Calculated properties

r²SCAN+rVV10 gives NbPt2 (Immm, No. 71) an average volume per atom of 15.7 Å³ per atom. Measurements on it find a volume of 15.60 Å³/atom (diffraction).
r²SCAN gives N-wollastonite (YSiO2N) (C2/c, No. 15) an average volume per atom of 12.9 Å³ per atom. When YSiO2N (Cmcm) is measured, the volume is 12.95 Å³/atom (diffraction).
r²SCAN predicts that CaSnTe2 (R-3m, No. 166) has an average volume per atom of 32.9 Å³ per atom.
r²SCAN gives IrGe2 (Fm-3m) an average volume per atom of 17.3 Å³ per atom.
HSE predicts that PbTi16Ge7O48 (P222, No. 16) has an average volume per atom of 19.9 Å³ per atom.
r²SCAN gives Ti2AgO (P-3m1, No. 164) an average volume per atom of 13.4 Å³ per atom.
r²SCAN predicts that CaY7Ag2GeSi6As3 (Cm, No. 8) has an average volume per atom of 22.2 Å³ per atom.
r²SCAN predicts that WNi10Cu6Al (Pmm2, No. 25) has an average volume per atom of 11.2 Å³ per atom.